B2NAs [C2/m, monoclinic], at the lattice parameters of B2NP / rVV10 / DOS near EF (about ±0.2 eV) 0.298 states/eV per atom
ZrNbCN [P3m1, trigonal] / PBEsol / DOS near EF (about ±0.2 eV) 0.201 states/eV per atom / Fermi-surface average of vF 4.850 10⁵ m/s
Fe2Ni [I4/mmm, tetragonal], at 3 GPa / WC / DOS near EF (about ±0.2 eV) 0.758 states/eV per atom / Fermi-surface average of vF 3.752 10⁵ m/s / spin polarization near EF -27.22 % / highest spin magnetic moment among all atomic sites 2.468 Bohr magnetons
B1 HfN, (001) plane strained biaxially by -1% / LDA+SOC / DOS near EF (about ±0.2 eV) 0.293 states/eV per atom / Fermi-surface average of vF 10.92 10⁵ m/s
NaNiO2 [P63/mmc, hexagonal] / r²SCAN / DOS near EF (about ±0.2 eV) 0.409 states/eV per atom / spin polarization near EF 100 % / highest spin magnetic moment among all atomic sites 0.925 Bohr magnetons [measured: NaNiO2 (monoclinic Jahn-Teller distorted layered structure, C2/m): ordered moment 1 μB (powder, for Ni, neutron diffraction)]
Li2Ag3 [I4/mmm, tetragonal], (001) plane strained biaxially by +1.6% / r²SCAN (remark: doubtful: the k-mesh, or the interpolation on it, may be too coarse) / DOS near EF (about ±0.2 eV) 0.266 states/eV per atom
Cu2NiSn [Fm-3m] / PBE / DOS near EF (about ±0.2 eV) 0.447 states/eV per atom / Fermi-surface average of vF 7.242 10⁵ m/s
HfTaSi [Ima2, orthorhombic] / LAK / DOS near EF (about ±0.2 eV) 0.485 states/eV per atom
VNiSi [F-43m], on the lattice of TaNiSi / LDA / DOS near EF (about ±0.2 eV) 1.458 states/eV per atom / Fermi-surface average of vF 1.180 10⁵ m/s / spin polarization near EF 82.99 % / highest spin magnetic moment among all atomic sites 0.742 Bohr magnetons
WGeSi [Cm] / LDA / DOS near EF (about ±0.2 eV) 0.150 states/eV per atom
FeNiCdZn [Pmm2, orthorhombic], +2.4% biaxial strain parallel to (001), zero out-of-plane strain / revPBE / DOS near EF (about ±0.2 eV) 0.683 states/eV per atom / Fermi-surface average of vF 3.123 10⁵ m/s / spin polarization near EF -53.96 % / highest spin magnetic moment among all atomic sites 2.821 Bohr magnetons
AlBSb2 [R3m, rhombohedral] / PBE / DOS near EF (about ±0.2 eV) 0.032 states/eV per atom
LaRh2B2C [I4/mmm, tetragonal], at the lattice parameters of LaNi2B2C / r²SCAN / DOS near EF (about ±0.2 eV) 0.313 states/eV per atom
NbS2, freestanding sheet / LDA / DOS near EF (about ±0.2 eV) 0.880 states/eV per atom
beta-Ni3Sb [Fm-3m] / PBE / DOS near EF (about ±0.2 eV) 0.681 states/eV per atom / Fermi-surface average of vF 5.068 10⁵ m/s / E − E(Pmmn) 41.03 meV/atom
Si4GeSn3 [P2, monoclinic], +1% strain applied along the [010] axis / r²SCAN / DOS near EF (about ±0.2 eV) 0.016 states/eV per atom / E(ε) − E(0) 0.652 meV/atom / applied uniaxial stress (σ > 0 for tension) 0.879 GPa
SrRh2P2 [I4/mmm, tetragonal] / PBEsol / DOS near EF (about ±0.2 eV) 0.619 states/eV per atom
Pt2In3Ga [P-4m2], +2% uniaxial strain along [100] / PBEsol / DOS near EF (about ±0.2 eV) 0.415 states/eV per atom
TaTiS2Se2 [P-6m2] / PBE+D3(BJ) / DOS near EF (about ±0.2 eV) 0.481 states/eV per atom
Heusler TiCo2Sn / r²SCAN / DOS near EF (about ±0.2 eV) 0.215 states/eV per atom / Fermi-surface average of vF 4.388 10⁵ m/s / spin polarization near EF 98.87 % / modulus of rigidity (Hill average) 91.35 GPa / Hill-averaged Young's modulus 232.8 GPa / elastic stiffness coefficient c11 259.7 GPa
SnSi2 [I4/mmm, tetragonal] / r²SCAN / DOS near EF (about ±0.2 eV) 0.450 states/eV per atom / Fermi-surface average of vF 12.37 10⁵ m/s / E − E(I41/amd) 184.4 meV/atom
Ta2Nb3N5 [C2/m, monoclinic] / optB86b-vdW / DOS near EF (about ±0.2 eV) 0.364 states/eV per atom
LaYCo4P4 [C2/m], -1% biaxial strain in the (001) plane / PBE / DOS near EF (about ±0.2 eV) 0.452 states/eV per atom / spin polarization near EF -0.03 % / highest spin magnetic moment among all atomic sites 0.737 Bohr magnetons / E(ε) − E(0) 2.775 meV/atom / ⟨σ∥⟩ (tension positive) -2.887 GPa
SnSi5C2 [Cm, monoclinic], (001) plane strained biaxially by +3% / r²SCAN / DOS near EF (about ±0.2 eV) 0.050 states/eV per atom / E(ε) − E(0) 21.59 meV/atom / ⟨σ∥⟩ (tension positive) 6.856 GPa
TiPtNi2Si4 [Pm, monoclinic], under uniaxial strain of +1.5% in the [001] direction, other dimensions fixed / PBEsol / DOS near EF (about ±0.2 eV) 0.510 states/eV per atom / E(ε) − E(0) 2.388 meV/atom / applied uniaxial stress (σ > 0 for tension) 3.879 GPa
rhombohedral Sb [R-3m], at 2 GPa / PBEsol (remark: doubtful) / DOS near EF (about ±0.2 eV) 0.099 states/eV per atom
BaFeO3 [Pm-3m, cubic], at the lattice parameters of SrFeO3 / LDA / DOS near EF (about ±0.2 eV) 0.234 states/eV per atom / spin polarization near EF -27.05 % / highest spin magnetic moment among all atomic sites 2.469 Bohr magnetons
YBiTeSe [R3m, rhombohedral] / WC / DOS near EF (about ±0.2 eV) 0.525 states/eV per atom / Fermi-surface average of vF 4.540 10⁵ m/s
MnFePtNi [P4mm] / LDA (remark: not the ground state) / DOS near EF (about ±0.2 eV) 1.942 states/eV per atom / Fermi-surface average of vF 1.342 10⁵ m/s / spin polarization near EF -2.78 % / highest spin magnetic moment among all atomic sites 3.260 Bohr magnetons
AlB2 [P6/mmm, hexagonal], (0001) plane strained biaxially by -4.5% / PBEsol / DOS near EF (about ±0.2 eV) 0.125 states/eV per atom / E(ε) − E(0) 77.08 meV/atom / ⟨σ∥⟩ (tension positive) -34.86 GPa
InCrCN [P4/mmm] / rSCAN / DOS near EF (about ±0.2 eV) 0.378 states/eV per atom / Fermi-surface average of vF 4.740 10⁵ m/s / spin polarization near EF 40.11 % / highest spin magnetic moment among all atomic sites 2.970 Bohr magnetons
WAl2 [Fm-3m, cubic], at the lattice parameters of TaAl2 / RPBE (remark: doubtful) / DOS near EF (about ±0.2 eV) 1.206 states/eV per atom